According to PET-OMat-S (machine-learned potential), B2 MgAu in Pm$\bar{3}$m (biaxial ε$_∥$ = +1.5%, (111) plane) (remark: without LO-TO splitting) has a highest optical phonon frequency at Γ of 195 1/cm. At the PBEsol level, Ni4TiAl3 in Im-3m (remark: without LO-TO splitting) shows a highest optical phonon frequency at Γ of 353 1/cm. At the MACE-MPA-0 (machine-learned potential) level, the barium strontium zirconium oxide Ba$_2$SrZr$_3$O$_9$ in Pmm2 (remark: without LO-TO splitting) shows a highest optical phonon frequency at Γ of 765 1/cm. At the PBEsol level, the lanthanum yttrium selenide LaYSe$_3$ in P3m1 (remark: without LO-TO splitting) shows a highest optical phonon frequency at Γ of 195 1/cm. According to optB86b-vdW, GeSi$_3$ in R3m (at p = 1.5 GPa) (remark: without LO-TO splitting) has a highest optical phonon frequency at Γ of 497 1/cm. Measurements on Si0.75Ge0.25 (diamond-type random alloy, Fd-3m) find a highest zone-centre phonon of 502 cm⁻¹ (film, 300 K, Raman scattering). According to PBE, Zr$_2$CN in P4/mmm (remark: without LO-TO splitting) has a highest optical phonon frequency at Γ of 501 1/cm. According to MACE-MPA-0 (machine-learned potential), TiHf2NbO8 in P2 (remark: without LO-TO splitting) has a highest optical phonon frequency at Γ of 645 1/cm. According to PBE, the Zr-Ni compound ZrNi$_2$ in Fd$\bar{3}$m (remark: without LO-TO splitting) has a highest optical phonon frequency at Γ of 323 1/cm.